[PBE] Cr2FeAs12 (P2_1/c): net magnetic moment μ = 0.3 Bohr magnetons per atom
[PET-MAD-S 1.6 (machine-learned potential)] Ca2FeMoO6 (P2_1/c), under biaxial strain of +1.5% in the (010) plane: mean atomic volume = 11 Å³ per atom; vs expt.: unstrained Ca2FeMoO6 (P21/c): volume = 11.52 Å³/atom (diffraction)
[r2SCAN] PbSiCl6 (P312), +1.5% shear strain between [11-20] and [0001] (remark: doubtful): m_h* (harmonic average over directions) = 2.788 m₀
[LDA] ScN (scandium mononitride) (P6_3/mmc), under biaxial strain of -1.5% in the (0001) plane: ε_zz (z normal to the (0001) plane) = 0.700 %
[PET-OMat-S (machine-learned potential)] RhCuAl2 (P4/mmm) (remark: without LO-TO splitting): highest Γ-point phonon frequency = 345 cm-1
[MACE-MPA-0 (machine-learned potential)] BeZnS2 (P3m1): lowest optical-branch frequency at the BZ center (negative for an imaginary mode) = 116.9 cm-1
[PBE+U] Li3CrFe2O6 (C2/m): length of lattice vector a = 12.98 angstrom, b-axis length = 2.973 angstrom, length of lattice vector c = 5.958 angstrom, conventional unit cell angle β = 103.5 deg
[LDA] Mg2Cd2ZnHgTe6 (P1): m_e* = 0.08 m₀
[PBE] V2O3 (R-3m), -0.8% biaxial strain in the (0001) plane: theoretical band-gap energy = 0.0 eV; vs expt.: unstrained V2O3 (monoclinic, antiferromagnetic insulator, C2/c): band gap = 0.75 eV (single crystal, optical conductivity)
[r2SCAN] Na3Cr3GeO8 (P2/m): net magnetic moment μ = 0.2 Bohr magnetons per atom
[PBEsol] CeCu2Ge2 (I4/mmm): ΔE_f = -0.5 eV/atom
[LDA] Ga4Al2P3Bi3 (P-4m2): mean atomic volume = 25 Å³ per atom